Simulation summary

Crystal; Symmetry; Case; Functional; Remark; Result; lab value
MgGe3O4; I4mm, #107; -; rev-vdW-DF2; -; volume 15 Å³ per atom; -
Ga2Al3P3As2; Cm; -4.5% biaxial strain in the (100) plane; PBE; -; mean electron mass 0.35 electron masses; -
zinc-blende gallium mononitride; F-43m, #216; +2.4% biaxial strain parallel to (110); Tersoff (force field); -; volume 12 Å³ per atom; unstrained GaN (P63mc): volume = 11.52 Å³/atom (diffraction)
WSTe; R3m, #160; -; LDA; -; energy of formation -0.5 eV per atom; -
VOBr (vanadium(III) oxide bromide); -; 2D form, in-plane strain: -0.75%, biaxial; PBEsol; -; work function 4.9 eV; -
AlSe (aluminium monoselenide); -; 2D form, uniaxially strained by +1.5% along a shortest lattice vector, transverse dimensions unchanged; HSE06@PBE; -; ionization potential 5.5 eV; -
vanadium tantalum niobium oxide (V2TaNbO8); C2/m, #12; -3% biaxial strain parallel to (100); PET-OMat-S (machine-learned potential); -; volume 11 Å³ per atom; -
hP12-tungsten diboride; -; -; LDA; -; density of states within about 0.4 eV of the Fermi level 0.281 states/eV per atom; -
HfTe2 (hafnium(IV) telluride); Fd-3m, #227; -; PBEsol; -; volume 30 Å³ per atom; -
Bi2S3 (bismuth sulphide); R-3m, #166; +1% uniaxial deformation along [11-20]; CHGNet 0.3.0+D3(BJ) (machine-learned potential); -; "energy relative to the unstrained cell 0.069 meV/atom; uniaxial stress, positive in tension 0.048 GPa"; -
hafnium titanium nitride (Hf2Ti5N7); C2/m, #12; C2/m chemical order, 48% hetero-pairs; r²SCAN; -; volume 10 Å³ per atom; -
FeV4TaO12; Cmmm; -; PBE; not the ground state; volume 10 Å³ per atom; -